{"formula": "MgRhAg", "sg": "P3m1, trigonal", "xc": "r²SCAN", "shear modulus [GPa]": 39.9, "Young's modulus [GPa]": 108, "Poisson ratio": 0.35, "density [g/cm³]": 8.29, "hydrostatic bulk modulus [GPa]": 121, "universal anisotropy index": 4.1}
{"formula": "BaMgPt2In", "sg": "I-4m2, tetragonal", "xc": "r²SCAN", "shear modulus [GPa]": 24.4, "Young's modulus [GPa]": 66.3, "Poisson ratio": 0.36, "density [g/cm³]": 9.45, "hydrostatic bulk modulus [GPa]": 77.2, "universal anisotropy index": 0.09}
{"formula": "Na(N2H4)2(BH4)", "sg": "Cc, monoclinic", "xc": "r²SCAN", "shear modulus [GPa]": 5.5, "Young's modulus [GPa]": 14.4, "Poisson ratio": 0.32, "density [g/cm³]": 1.13, "hydrostatic bulk modulus [GPa]": 13.2, "universal anisotropy index": 0.92}
{"formula": "Ba2SrTe3", "sg": "P-3m1, trigonal", "xc": "r2SCAN+rVV10", "shear modulus [GPa]": 19.8, "Young's modulus [GPa]": 49.8, "Poisson ratio": 0.25, "density [g/cm³]": 5.02, "hydrostatic bulk modulus [GPa]": 33.7, "universal anisotropy index": 1.4}
{"formula": "CuAu6Ga", "sg": "I4/mmm, tetragonal", "xc": "r²SCAN", "shear modulus [GPa]": 21.5, "Young's modulus [GPa]": 61.6, "Poisson ratio": 0.43, "density [g/cm³]": 16.6, "hydrostatic bulk modulus [GPa]": 147, "universal anisotropy index": 0.87}
{"formula": "FePd3", "sg": "I4/mmm, tetragonal", "xc": "r²SCAN", "shear modulus [GPa]": 61.6, "Young's modulus [GPa]": 166, "Poisson ratio": 0.35, "density [g/cm³]": 10.8, "hydrostatic bulk modulus [GPa]": 184, "universal anisotropy index": 1.7, "experimental value": "FePd3 (atomically ordered cubic (Cu3Au type), Pm-3m): bulk modulus 183 GPa (high-pressure powder neutron diffraction)"}
{"formula": "RbAlSiO4", "sg": "Pna21", "xc": "r²SCAN", "shear modulus [GPa]": 30.7, "Young's modulus [GPa]": 76.0, "Poisson ratio": 0.24, "density [g/cm³]": 3.16, "hydrostatic bulk modulus [GPa]": 46.8, "universal anisotropy index": 1.0, "experimental value": "density 3.14 g/cm³"}
{"formula": "Y5Si4", "sg": "P2_1/c, monoclinic", "xc": "r²SCAN", "shear modulus [GPa]": 44.0, "Young's modulus [GPa]": 111, "Poisson ratio": 0.26, "density [g/cm³]": 4.37, "hydrostatic bulk modulus [GPa]": 74.1, "universal anisotropy index": 0.62, "experimental value": "Y5Si4 (phase not stated): density 4.51 g/cm³ (X-ray)"}
{"formula": "NiAl14", "sg": "P4_2/mnm, tetragonal", "xc": "r²SCAN", "shear modulus [GPa]": 21.9, "Young's modulus [GPa]": 61.0, "Poisson ratio": 0.39, "density [g/cm³]": 3.10, "hydrostatic bulk modulus [GPa]": 95.9, "universal anisotropy index": 3.2}
{"formula": "Hf2ZrPd9", "sg": "P4/mmm", "xc": "r²SCAN", "shear modulus [GPa]": 85.4, "Young's modulus [GPa]": 223, "Poisson ratio": 0.31, "density [g/cm³]": 12.3, "hydrostatic bulk modulus [GPa]": 193, "universal anisotropy index": 0.23}
{"formula": "HfCo4Ge6", "sg": "I-42m, tetragonal", "xc": "r²SCAN", "shear modulus [GPa]": 62.9, "Young's modulus [GPa]": 166, "Poisson ratio": 0.32, "density [g/cm³]": 8.77, "hydrostatic bulk modulus [GPa]": 153, "universal anisotropy index": 1.2}
{"formula": "Sr2Zn3InGa4", "sg": "P-4m2", "xc": "r²SCAN", "shear modulus [GPa]": 37.4, "Young's modulus [GPa]": 92.1, "Poisson ratio": 0.23, "density [g/cm³]": 6.03, "hydrostatic bulk modulus [GPa]": 57.1, "universal anisotropy index": 0.23}
{"formula": "TiNb5Mn6", "sg": "Immm, orthorhombic", "xc": "r²SCAN", "shear modulus [GPa]": 105, "Young's modulus [GPa]": 272, "Poisson ratio": 0.30, "density [g/cm³]": 8.33, "hydrostatic bulk modulus [GPa]": 226, "universal anisotropy index": 0.78}
{"formula": "Cs2KPdF6", "sg": "I4/mmm, tetragonal", "xc": "r²SCAN", "shear modulus [GPa]": 17.5, "Young's modulus [GPa]": 45.7, "Poisson ratio": 0.30, "density [g/cm³]": 4.56, "hydrostatic bulk modulus [GPa]": 38.5, "universal anisotropy index": 0.89}
{"formula": "D019 Fe3Sn", "xc": "r²SCAN", "shear modulus [GPa]": 51.3, "Young's modulus [GPa]": 134, "Poisson ratio": 0.31, "density [g/cm³]": 8.38, "hydrostatic bulk modulus [GPa]": 114, "universal anisotropy index": 0.30}
{"formula": "BaCuZnGa2", "sg": "I-4m2, tetragonal", "xc": "r²SCAN", "shear modulus [GPa]": 20.2, "Young's modulus [GPa]": 53.9, "Poisson ratio": 0.33, "density [g/cm³]": 6.33, "hydrostatic bulk modulus [GPa]": 52.7, "universal anisotropy index": 1.6}